First-principles data

Compound & Symmetry & Case & Functional & Remark & Result & measured \\
\hline
Ba$_2$Ag$_2$SeTeF$_2$ & P4mm & substitutional Sb impurity at the Te site, 1/4 substitution & GGA-PBEsol & - & theoretical max. energy gap near E$_F$ 1.039 eV; theoretical ε(lowest unoccupied) − ε(highest occupied) 0.000 eV & - \\
Hf3ZrS6Se2 & Pm & - & rVV10 & - & theoretical max. energy gap near E$_F$ 0.695 eV; theoretical ε(lowest unoccupied) − ε(highest occupied) 0.695 eV & - \\
Pb$_2$ZrTiO$_6$ (PZT 50/50) & Cm & - & HSE & - & theoretical max. energy gap near E$_F$ 3.894 eV; theoretical ε(lowest unoccupied) − ε(highest occupied) 3.894 eV & - \\
InGaSe$_3$ & C2/m & - & RS-DDH & - & theoretical max. energy gap near E$_F$ 1.489 eV; theoretical ε(lowest unoccupied) − ε(highest occupied) 1.489 eV & - \\
AgNCO & Cmcm & substitutional Zn impurity at the Ag site, dopant: Zn, 12.5% & rVV10 & - & theoretical max. energy gap near E$_F$ 1.339 eV; theoretical ε(lowest unoccupied) − ε(highest occupied) 0.000 eV & undoped AgNCO (Cmcm): optical gap 4.0 eV (optical) \\
Ba$_3$Rh$_2$BiO$_9$ & P$\bar{3}$m1 & neutral native Bi interstitial, 30-site supercell & HSE & - & theoretical max. energy gap near E$_F$ 0.280 eV; theoretical ε(lowest unoccupied) − ε(highest occupied) 0.000 eV; net magnetic moment of the simulation cell (spin only) 3 Bohr magnetons; maximum local spin moment 0.796 Bohr magnetons & - \\
TlHSnF$_6$ & P1 & neutral Tl monovacancy, 36-site supercell & HSE & - & theoretical max. energy gap near E$_F$ 3.474 eV; theoretical ε(lowest unoccupied) − ε(highest occupied) 1.450 eV; net magnetic moment of the simulation cell (spin only) 1 Bohr magnetons; maximum local spin moment 0.348 Bohr magnetons & - \\
B-tantalum(V) oxide & - & substitutional Cu impurity at the Ta site, 1/12 substitution & HSE & - & theoretical max. energy gap near E$_F$ 3.591 eV; theoretical ε(lowest unoccupied) − ε(highest occupied) 0.644 eV & undoped Ta2O5 (phase not stated): band gap 4.0 eV (approximate) \\
CdI2-type hafnium diselenide & - & - & r²SCAN+rVV10 & - & theoretical max. energy gap near E$_F$ 0.807 eV; theoretical ε(lowest unoccupied) − ε(highest occupied) 0.807 eV & band gap 1.31 eV (20 K, transmittance and thermoreflectance) \\
Cu$_3$AsS$_4$ & Pmn2$_1$ & substitutional Bi impurity at the As site, 1/4 substitution & HSE & - & theoretical max. energy gap near E$_F$ 1.076 eV; theoretical ε(lowest unoccupied) − ε(highest occupied) 0.115 eV & undoped Cu3AsS4 (Pmn21): band gap 1.28 eV (powder, diffuse reflectance absorption edge) \\
Bi$_2$STeI$_2$ & - & nanosheet & MGGAC & - & theoretical max. energy gap near E$_F$ 2.102 eV; theoretical ε(lowest unoccupied) − ε(highest occupied) 2.102 eV & - \\
Ba3V2O8 & R-3m & Ge substituting for V, 1 in 8 & HSE & - & theoretical max. energy gap near E$_F$ 4.133 eV; net magnetic moment of the simulation cell (spin only) 1 Bohr magnetons; maximum local spin moment 0.634 Bohr magnetons & undoped Ba3V2O8 (R-3m): band gap 3.8 eV (powder, diffuse reflectance) \\
Hf2ZrS2Se4 & - & neutral S-on-Se antisite (next to 2 Hf and 1 Zr) in a sheet, 27-atom cell & r²SCAN & - & theoretical max. energy gap near E$_F$ 1.104 eV; theoretical ε(lowest unoccupied) − ε(highest occupied) 1.104 eV & - \\
CsLiZrF$_6$ & P312 & neutral O at an interstitial site, 27-site supercell & HSE & - & theoretical max. energy gap near E$_F$ 6.113 eV; theoretical ε(lowest unoccupied) − ε(highest occupied) 6.113 eV & - \\
MgCd2HgTe4 & P3m1 & - & HSE & - & theoretical max. energy gap near E$_F$ 1.141 eV; theoretical ε(lowest unoccupied) − ε(highest occupied) 1.141 eV & - \\
GeS2 & I-42d & Ni substituting for Ge, 1 in 10 & HSE & - & theoretical max. energy gap near E$_F$ 1.792 eV; theoretical ε(lowest unoccupied) − ε(highest occupied) 0.971 eV; net magnetic moment of the simulation cell (spin only) 2 Bohr magnetons; maximum local spin moment 1.063 Bohr magnetons & undoped GeS2 (amorphous, glass): optical gap 3.2 eV (approximate) \\
CdI2-type nickel dioxide & - & substitutional Co impurity at the Ni site, 1/9 substitution & HSE06+D3(BJ) & - & theoretical max. energy gap near E$_F$ 2.097 eV; theoretical ε(lowest unoccupied) − ε(highest occupied) 2.097 eV; net magnetic moment of the simulation cell (spin only) 1 Bohr magnetons; maximum local spin moment 1.074 Bohr magnetons & - \\
Sc2Ga2GeO8 & C2/m & - & HSE & - & theoretical max. energy gap near E$_F$ 4.833 eV; theoretical ε(lowest unoccupied) − ε(highest occupied) 4.833 eV & - \\
Ag$_3$PtF$_7$ & Cm & neutral native Pt interstitial, 33-site supercell & LC-ωPBE & - & theoretical max. energy gap near E$_F$ 7.371 eV; theoretical ε(lowest unoccupied) − ε(highest occupied) 7.371 eV & - \\
KCdSbCl$_6$ & P312 & neutral H at an interstitial site, 27-site supercell & HSE & - & theoretical max. energy gap near E$_F$ 2.038 eV; theoretical ε(lowest unoccupied) − ε(highest occupied) 2.038 eV; net magnetic moment of the simulation cell (spin only) 1 Bohr magnetons; maximum local spin moment 0.432 Bohr magnetons & - \\
LiInI$_4$O$_{12}$ & - & substitutional Ti impurity at the I site (site 2 of 2) in a sheet, 1/8 substitution & HISS & doubtful & theoretical max. energy gap near E$_F$ 4.052 eV & - \\
Fr$_2$TaSCl$_5$ & I4mm & - & HSE & - & theoretical max. energy gap near E$_F$ 3.475 eV; theoretical ε(lowest unoccupied) − ε(highest occupied) 3.475 eV & - \\
Zn$_2$SeTe & Cm & neutral Se monovacancy (site 1 of 3), 36-site supercell & HSE & - & theoretical max. energy gap near E$_F$ 1.826 eV; theoretical ε(lowest unoccupied) − ε(highest occupied) 1.826 eV & undoped ZnSe0.5Te0.5 (alloy, F-43m): band gap 2.12 eV \\
rhombohedral BFO & R3c & - & DD-RSH-CAM & - & theoretical max. energy gap near E$_F$ 4.022 eV; theoretical ε(lowest unoccupied) − ε(highest occupied) 4.022 eV; maximum local spin moment 4.287 Bohr magnetons & ordered moment 3.9 μB (for Fe, give or take 0.2, including the spin that spreads onto neighbouring oxygen, at 5 K, by inelastic neutron scattering, on a single crystal) \\
KNaSr$_2$Cl$_6$ & R3 & - & optB88-vdW & - & theoretical max. energy gap near E$_F$ 5.232 eV; theoretical ε(lowest unoccupied) − ε(highest occupied) 5.232 eV & - \\
Zn4S2SeTe & Pm & P substituting for S (site 1 of 2), under -2.4% of biaxial strain in the (001) plane ({10-10} on the underlying hexagonal axes), 1 in 8 & r²SCAN & - & theoretical max. energy gap near E$_F$ 1.499 eV; theoretical ε(lowest unoccupied) − ε(highest occupied) 0.000 eV & - \\
BaZnO$_2$ (barium zincate) & Pnma & - & DSH & - & theoretical max. energy gap near E$_F$ 5.228 eV; theoretical ε(lowest unoccupied) − ε(highest occupied) 5.228 eV & - \\
Sn$_2$ZnO$_3$ & Pmmn & neutral O monovacancy (next to 2 Sn and 2 Zn), 24-site supercell & r²SCAN & - & theoretical max. energy gap near E$_F$ 0.483 eV; theoretical ε(lowest unoccupied) − ε(highest occupied) 0.483 eV & - \\
Hg$_4$SiSe$_6$ & Cc & - & EV93 & - & theoretical max. energy gap near E$_F$ 0.411 eV; theoretical ε(lowest unoccupied) − ε(highest occupied) 0.411 eV & - \\
wurtzite-stannite CZGS & Pmn2$_1$ & - & HSE12 & - & theoretical max. energy gap near E$_F$ 2.275 eV; theoretical ε(lowest unoccupied) − ε(highest occupied) 2.275 eV & band gap 2.04 eV (orthorhombic) \\
rock-salt lead(II) telluride & - & substitutional Sn impurity at the Pb site, 1/16 substitution & MS0 & - & theoretical max. energy gap near E$_F$ 0.595 eV; theoretical ε(lowest unoccupied) − ε(highest occupied) 0.595 eV & undoped PbTe (Fm-3m): band gap 0.29 eV (bulk) \\
wurtz-stannite Cu$_2$CdSiS$_4$ & - & substitutional Zn impurity at the Cd site, 1/4 substitution & GGA-PBEsol & - & theoretical max. energy gap near E$_F$ 1.137 eV; theoretical ε(lowest unoccupied) − ε(highest occupied) 1.137 eV & undoped Cu2CdSiS4 (orthorhombic, Pmn21): band gap 2.45 eV \\